Computed values

In3AuSb4 (I-42m), on the lattice of In3GaSb4 / r2SCAN (remark: without LO-TO splitting) / highest phonon wavenumber at q = 0 (without LO–TO splitting) 168 cm^-1
sodium calcium aluminum sulfide NaCa2AlS4 (I-42m, no. 121) / vdW-DF3-opt2 (remark: without LO-TO splitting) / highest phonon wavenumber at q = 0 (without LO–TO splitting) 421 cm^-1
ZnZrF6 (R-3), -0.8% uniaxial strain along [0001] / r2SCAN / computed minimum vertical band gap 6.796 eV
AlZr3 intermetallic (Pmm2, no. 25) / MS1 / E_f -0.18 eV atom⁻¹
Sr2IrGa intermetallic (R3m, no. 160) / vdW-DF-cx / atomic volume 31.2 Å³/atom
ordered LaZnAs0.25P0.75 (Imm2, no. 44) / PET-OMat-S (machine-learned potential) / E_f -0.88 eV atom⁻¹
Ga4NP2As (Amm2) / PBEsol / mean density of states in a window of roughly ±0.2 eV centred on EF 0.094 states/eV per atom
tantalum vanadium iridium oxide TaVIr2O8 (Immm, no. 71) / optB88-vdW / net magnetic moment μ 0.08 μ_B/atom
Rb3K2AgBi2 intermetallic (R-3m, no. 166) / LDA / E_f -0.40 eV atom⁻¹
indium aluminum phosphide In2Al5P7 (I-4m2, no. 119) / r2SCAN / harmonic average of the effective mass of holes over crystal directions 0.355 mₑ
delafossite CuAlO2 (R-3m), +1.6% uniaxial strain along [11-20] / PBEsol / static dielectric constant κ 9.7; vs experiment: unstrained CuAlO2 (R-3m): static permittivity 5.5 (single crystal, along c, polarized infrared reflectance)
hexagonal cadmium(II) selenide, -0.5% (11-20) biaxial strain / PBEsol / E_strained − E_unstrained 0.352 meV per atom / mean in-plane normal stress in the tension-positive convention -0.333 GPa
cesium indium sulfide CsInS2 (C2/c, no. 15) / PBEsol / E_f -0.95 eV atom⁻¹
scandium yttrium oxide Sc3YO6 (R-3, no. 148) / AM05 / atomic volume 12.6 Å³/atom
TaWCN (Pm) / mTASK / mean density of states in a window of roughly ±0.2 eV centred on EF 0.053 states/eV per atom
TaMoAuPt (Pmmm), on the lattice of TaMoRhPt / r2SCAN / mean density of states in a window of roughly ±0.2 eV centred on EF 0.910 states/eV per atom / average Fermi velocity 3.661 10⁵ m/s
ordered Sn0.2Ge0.2Si0.6 (R3m, no. 160) / HSE06 (remark: doubtful: it includes the strain energy of another functional's geometry) / E_f 0.11 eV atom⁻¹
BeOsSi (I4mm) / PBEsol / E_f -0.53 eV atom⁻¹
lead cadmium selenide PbCdSe2 (P4/nmm, no. 129) / HSEsol / effective mass of electrons 0.26 mₑ
Hg2Pb5S4Se3 (R3m, no. 160) / HISS / computed bandgap 1.34 eV
copper silicide CuSi2 (Fm-3m, no. 225) / MACE-MPA-0 (machine-learned potential) / lowest optical phonon frequency at Γ (imaginary shown as negative) 167.7 cm^-1
Y2MnCo2 intermetallic (Immm, no. 71) / MACE-MPA-0 (machine-learned potential) / lowest optical phonon frequency at Γ (imaginary shown as negative) 102.4 cm^-1
GaAl3BSb5 (R3m, no. 160) / PBEsol / lowest optical phonon frequency at Γ (imaginary shown as negative) 34.74 cm^-1
Ti2Ru3Sb2 (R3m) / PBEsol (remark: doubtful) / average high-frequency dielectric constant 26.95 / static refractive index n(0) averaged over directions 5.192
ordered Sc0.25In0.25Al0.5N (Cm, no. 8) / PBE0 / computed bandgap 4.16 eV
cadmium zinc sulfide CdZn2S3 (Cc, no. 9), under 2 GPa / HSE06 / computed bandgap 2.88 eV
Ba2LaZrO6 (C2/m) / r2SCAN (remark: without LO-TO splitting) / highest phonon wavenumber at q = 0 (without LO–TO splitting) 679 cm^-1
Zn2HgSTe2 (Imm2, no. 44) / TASK / effective mass of electrons 0.13 mₑ
Bi3O4Br (P4/mmm, no. 123) / r2SCAN / lowest optical phonon frequency at Γ (imaginary shown as negative) 55.11 cm^-1 / average high-frequency dielectric constant 5.973 / static refractive index n(0) averaged over directions 2.444 / optical birefringence (extraordinary minus ordinary) -0.171
Zr4AlAsN2 (P-6m2, no. 187) / AM05 / atomic volume 15.8 Å³/atom
Sn5Pb3O12 (P1) / LDA (remark: doubtful) / harmonic average of the effective mass of holes over crystal directions 1.508 mₑ
Au2CdHfSe2Te2 (Fmm2, no. 42), in the Ag2CdHfSe2Te2 lattice / HSE06 / average nearest-neighbour interatomic distance 2.659 Å / ⟨dNN⟩ (Au site, 4-fold coordination) 2.722 Å